DFT results

## trigonal S [P3₂21], uniaxial strain ε = +1.5% along [0001]
HSE06+D3 results
calculated lowest direct bandgap: 3.472 eV
strain energy per atom: 2.357 meV/atom
uniaxial stress (tension positive): 1.990 GPa

## Ni2In-type SrF₂
B3LYP results
calculated lowest direct bandgap: 8.438 eV
median ħω of optical transitions: 16.06 eV

## trigonal Cd₅SnS₅Se [P3m1], lattice fixed to that of Pb₅SnS₅Se
HSE06 results
calculated lowest direct bandgap: 1.213 eV

## tetragonal Ti₂Fe₂Rh₂AlGa [P4̄m2]
HSE06 results
calculated lowest direct bandgap: 1.131 eV

## IrTeBr [R3m]
RS-DDH+SOC results
calculated lowest direct bandgap: 1.693 eV

## Pb4SbBr5 [C2/m]
DD-RSH-CAM+SOC results
calculated lowest direct bandgap: 0.963 eV

## tetragonal SrTiO₃ [P4mm], lattice fixed to that of BaTiO₃
GLLB-SC results
calculated lowest direct bandgap: 4.432 eV
measured: unstrained SrTiO3 (cubic perovskite, Pm-3m): smallest direct gap 3.75 eV (Γ-Γ)

## rhombohedral CaTiCl₆ [R3̄]
r2SCAN results
calculated lowest direct bandgap: 2.461 eV

## Lu2Sc3GaN6 [Pm]
B1WC results
calculated lowest direct bandgap: 1.204 eV

## rhombohedral Sc₆WO₁₂ [R3̄], at 4.5 GPa
HSE06 results
calculated lowest direct bandgap: 4.364 eV

## pyrite-type SiO₂
HSE06 results
calculated lowest direct bandgap: 6.647 eV
measured: SiO2 (P42/mnm): optical gap 8.75 eV (single crystal, 290 K, optical absorption threshold)

## monoclinic C₆H₈Cl₂N₂Pt [P2/c]
HSE12s+SOC results
calculated lowest direct bandgap: 3.295 eV